{"compound": "PbPdYLi", "space_group": "#216", "method": "MS2", "computed smallest direct gap [eV]": 0.840}
{"compound": "Pb2ClF5", "space_group": "#107", "method": "PET-MAD-S 1.6 (machine-learned potential)", "remark": "doubtful: the cell and its end members may not have kept one structure", "formation energy referenced to the Fm-3m phases of PbF3 and PbCl3 [meV per atom]": 1.039}
{"compound": "Zr2NbC2N", "space_group": "P-3m1", "method": "AM05", "mean density of states in a window of roughly ±0.2 eV centred on E_F [states/eV per atom]": 0.253}
{"compound": "Sc2SiGeO7", "space_group": "#8", "method": "r2SCAN", "atomic volume [A^3/atom]": 12.0}
{"compound": "HfWS4", "space_group": "#187", "system": "lattice parameters set to WMoS4 values", "method": "r²SCAN+D3(BJ)", "computed band gap [eV]": 0.00}
{"compound": "AlZr2C", "space_group": "#166", "method": "PBEsol", "mean density of states in a window of roughly ±0.2 eV centred on E_F [states/eV per atom]": 0.365, "Fermi-surface average of v_F [10⁵ m/s]": 4.417}
{"compound": "GaBNP", "space_group": "#156", "system": "under 2 GPa", "method": "r²SCANh", "computed band gap [eV]": 1.40}
{"compound": "L12 AlCu3", "space_group": "Pm-3m", "system": "at 3 GPa", "method": "LDA", "atomic volume [A^3/atom]": 11.4}
{"compound": "GaPdHfLi", "space_group": "#216", "system": "lattice parameters set to LiTiPdGa values", "method": "WC", "computed smallest direct gap [eV]": 1.638}
{"compound": "Mn2BaP2", "space_group": "#164", "method": "PBEsol", "mean density of states in a window of roughly ±0.2 eV centred on E_F [states/eV per atom]": 0.719, "spin polarization P close to the Fermi level [%]": 6.84, "highest spin moment of any atom [Bohr magnetons]": 1.760, "experimental value": "Mn2BaP2 (I4/mmm): ordered moment = 4.2 μB (for Mn, give or take 0.1, at a low temperature)"}
{"compound": "TaKO3", "space_group": "#221", "system": "optimized from Pm-3m input geometry", "method": "DSH", "computed smallest direct gap [eV]": 4.914, "experimental value": "smallest direct gap = 4.35 eV (single crystal, spectroscopic ellipsometry)"}
{"compound": "MgCd3SeTe3", "space_group": "P3m1", "system": "-0.75% uniaxial strain along [11-20]", "method": "r2SCAN", "lowest zone-centre optic mode frequency (negative when imaginary) [1/cm]": 24.61}
{"compound": "zinc-blende BP", "space_group": "#216", "method": "SevenNet-0 (machine-learned potential)", "remark": "without LO-TO splitting", "ω_max(Γ) [1/cm]": 574, "experimental value": "highest zone-centre phonon = 794 cm⁻¹ (zinc blende, 300 K, Raman scattering)"}
{"compound": "Mn2SnSe4", "space_group": "Cmmm", "method": "PBEsol", "mean density of states in a window of roughly ±0.2 eV centred on E_F [states/eV per atom]": 0.254, "highest spin moment of any atom [Bohr magnetons]": 4.107}
{"compound": "VWN", "space_group": "#156", "method": "PBEsol", "mean density of states in a window of roughly ±0.2 eV centred on E_F [states/eV per atom]": 0.722, "Fermi-surface average of v_F [10⁵ m/s]": 4.963, "shear modulus (VRH average) [GPa]": 122.0, "VRH Young's modulus [GPa]": 322.4, "elastic tensor component C11 [GPa]": 466.1, "elastic tensor component C12 [GPa]": 154.2}
{"compound": "GaInV10", "space_group": "#12", "system": "-2% equibiaxial strain in (100)", "method": "r2SCAN", "lowest zone-centre optic mode frequency (negative when imaginary) [1/cm]": 92.64}
{"compound": "Au2Zn", "space_group": "Cmc21", "method": "r2SCAN", "EPC constant λ": 0.451, "electron mean free path at room temperature [nm]": 11.75}
{"compound": "LiRbH2Cl4", "space_group": "#97", "method": "rSCAN", "atomic volume [A^3/atom]": 22.2}
{"compound": "Rb2TeBr4I2", "space_group": "#12", "method": "optB86b-vdW", "hole effective mass (harmonic mean over directions) [mₑ]": 1.193}
{"compound": "Ta3CuAl2", "space_group": "Pm", "method": "PBEsol", "remark": "without LO-TO splitting", "ω_max(Γ) [1/cm]": 355}
{"compound": "PbCo2Mn", "space_group": "#225", "method": "LDA", "atomic volume [A^3/atom]": 13.1}
{"compound": "HgSbP", "space_group": "#160", "method": "PBEsol", "lowest zone-centre optic mode frequency (negative when imaginary) [1/cm]": 34.43}
{"compound": "HfZr2", "space_group": "P6/mmm", "method": "HISS", "mean density of states in a window of roughly ±0.2 eV centred on E_F [states/eV per atom]": 0.506, "Fermi-surface average of v_F [10⁵ m/s]": 3.503}
{"compound": "MoTiCN", "space_group": "#119", "method": "PBEsol", "formation energy [eV per atom]": -0.82}
{"compound": "CdMgGe2P3As", "space_group": "#1", "method": "r2SCAN", "hole effective mass (harmonic mean over directions) [mₑ]": 0.250, "maximum phonon frequency at Γ (simulation cell) [1/cm]": 378.9, "formation energy referenced to the C2 phases of Cd2Ge2P3As and Mg2Ge2P3As [meV per atom]": -1.746}
{"compound": "AlGa6AsSb6", "space_group": "#44", "system": "uniaxial strain ε = +1% along [100]", "method": "PET-OMAD-S (machine-learned potential)", "lowest zone-centre optic mode frequency (negative when imaginary) [1/cm]": 36.83}
{"compound": "SnZrHfN", "space_group": "#187", "method": "PBEsol", "lowest zone-centre optic mode frequency (negative when imaginary) [1/cm]": 59.46, "phonon contribution to the basal-plane electrical resistivity at room temperature [μΩ-cm]": 12.26, "phonon-induced electrical resistivity in the c direction at room temperature [μΩ-cm]": 43.89, "EPC constant λ": 0.419, "electron mean free path at room temperature [nm]": 7.989}
{"compound": "Cs2NaAlF6", "space_group": "Fm-3m", "method": "PET-MAD-S 1.6 (machine-learned potential)", "atomic volume [A^3/atom]": 15.8, "experimental value": "Cs2NaAlF6 (R-3m): volume = 16.42 Å³/atom (diffraction)"}
{"compound": "Ga2Au2MgBa", "space_group": "#164", "method": "MGGAC", "mean density of states in a window of roughly ±0.2 eV centred on E_F [states/eV per atom]": 0.418}
{"compound": "rhombohedral TiBaO3", "space_group": "#160", "method": "HSE06", "computed smallest direct gap [eV]": 4.120, "experimental value": "TiBaO3 (tetragonal, P4mm): smallest direct gap = 3.05 eV (single crystal, 298 K, from k^2 extrapolation, optical absorption edge)"}
{"compound": "Sc2Ti3N4", "space_group": "P-3m1", "method": "HSEsol+SOC", "remark": "doubtful", "mean density of states in a window of roughly ±0.2 eV centred on E_F [states/eV per atom]": 0.268}
{"compound": "Sr3AsSb", "space_group": "#59", "method": "PBEsol", "computed smallest direct gap [eV]": 0.874}